Simulation summary

RPBE run on Fe, (001) film, about 7 Å thick, with Co for the outermost Fe finished: total magnetic moment per atom = 2.33 μB per atom
r2SCAN run on monoclinic Mg4ZnO5 (No. 12) finished: volume per atom = 9.3 Å^3/atom
PBE+D3 run on tetragonal CeCu2SiGe (No. 107) finished: largest atomic spin magnetic moment = 0.288 μB
r²SCAN+SOC run on tetragonal RuCuAl4 (No. 97), (100) facet, 8.9 Å film (remark: doubtful: it includes the strain energy of another functional's geometry) finished: γ_surf = 1.77 J m⁻²
r²SCAN+D3(BJ) run on half-Heusler ZrPdSn, Al replacing Sn, 1 in 8 finished: substitution energy E_sub = 0.98 eV
MACE-MPA-0 (machine-learned potential) run on cubic MgCd3O4 (No. 221) finished: G_VRH = 51.42 GPa, E_Hill = 135.9 GPa, Poisson's ratio (Hill) = 0.322, isotropic aggregate VP = 5.332 km s⁻¹, transverse elastic wave velocity in the polycrystal = 2.735 km s⁻¹, θD from the mean sound velocity = 389.4 K
PBEsol run on rhombohedral Pb2SSe (No. 166), (11-20) facet, 4.3 Å film finished: CBM depth below vacuum = 3.21 eV
WC run on Ca2ZrRuO6 (I4/m) finished: total magnetic moment per atom = 0.20 μB per atom
WC run on 1T-TiSe2, 2D sheet, 2 layers finished: density of states within about 0.2 eV of the Fermi energy = 0.289 states/eV per atom
PBEsol run on orthorhombic CoNiGeSi (No. 26) finished: density of states within about 0.2 eV of the Fermi energy = 0.346 states/eV per atom
mBJ run on LaYNb2O8 (C2), Zr substituting for Nb (site 2 of 2), 25% Zr finished: total magnetic moment per cell = 1 μB, largest atomic spin magnetic moment = 0.427 μB
PBE run on NbMoCN (P3m1), (11-20) surface, 4.4 Å film finished: WF = 4.00 eV
PBEsol run on ScIn2AlN4 (Cm), (010) surface, 5.1 Å film finished: E_vac − E_VBM = 4.90 eV
PBE+SOC run on 4H-Ag finished: density of states within about 0.2 eV of the Fermi energy = 0.274 states/eV per atom, Fermi-surface average of vF = 13.57 10⁵ m/s
HSE06@PBE run on InGa3Se4 (P3m1) finished: computed largest energy gap near the Fermi level = 1.237 eV, computed energy gap between occupied and unoccupied states = 1.237 eV
PBEsol run on rhombohedral Al4Zr2C5 (No. 166) finished: density of states within about 0.4 eV of the Fermi energy = 0.152 states/eV per atom
PBEsol run on beta-Ga2O3, (100) facet, 17.9 Å film finished: CBM depth below vacuum = 4.86 eV [experiment: electron affinity 4 eV (single crystal, (100) face, photoemission spectroscopy)]
PET-MAD-S 1.6 (machine-learned potential) run on α-Zr (P63/mmc), neutral Zr interstitial, 36-atom cell, from the pure elements finished: defect formation energy = 3.95 eV
PBEsol run on trigonal Hg3SeTe2 (No. 156), (11-20) facet, 6.8 Å film finished: CBM depth below vacuum = 4.34 eV
PBE run on trigonal Al2NP (No. 156), neutral Al self-interstitial, 36-atom cell, from the pure elements finished: defect formation energy = 1.73 eV
WC run on orthorhombic GeSi5 (No. 44) finished: computed bandgap energy = 0.47 eV
PBEsol run on TiReS4, sheet, under -0.75% of biaxial strain in its plane finished: density of states within about 0.4 eV of the Fermi energy = 0.325 states/eV per atom
PBE run on monoclinic Ni2PAsS2 (No. 4), (001) facet, 5.6 Å film finished: γ_surf = 0.47 J m⁻²
HSE06 run on Zn2HfSnO6 (R3) finished: computed largest energy gap near the Fermi level = 4.252 eV, computed energy gap between occupied and unoccupied states = 4.252 eV
r²SCAN+D3(BJ) run on monoclinic NbW3Se2S6 (No. 6) finished: volume per atom = 19.2 Å^3/atom
PBEsol run on monoclinic YSc2Al3N6 (No. 12) finished: a-axis length = 5.283 angstrom, b lattice parameter = 9.429 angstrom, unit-cell edge length c = 5.261 angstrom
HSE06 run on zircon-type LuVO4, (110) facet, 7.5 Å film finished: E_vac − E_VBM = 8.60 eV
PBEsol run on orthorhombic ZrSi2 (No. 63), (110) facet, 14.3 Å film finished: density of states within about 0.2 eV of the Fermi energy = 0.343 states/eV per atom
PBE+D3(BJ) run on rhombohedral Bi2Te3 (No. 166), 2D sheet, 3 layers finished: computed bandgap energy = 0.45 eV [experiment: Bi2Te3 (rhombohedral tetradymite, R-3m): band gap 0.14 eV (film, 10 layers, 300 K, ARPES)]
LDA run on monoclinic Ba2SrSi6 (No. 12), (010) facet, 4.0 Å film (remark: doubtful) finished: density of states within about 0.2 eV of the Fermi energy = 0.535 states/eV per atom
PBEsol run on orthorhombic CdMnZnTe3 (No. 44), (010) facet, 4.4 Å film finished: largest atomic spin magnetic moment = 4.174 μB
HSEsol run on trigonal HfTaCr4N6 (No. 156), Ru replacing Cr (site 2 of 4), 8.33% Ru (remark: not the ground state) finished: total magnetic moment per cell = 26.68 μB, largest atomic spin magnetic moment = 2.441 μB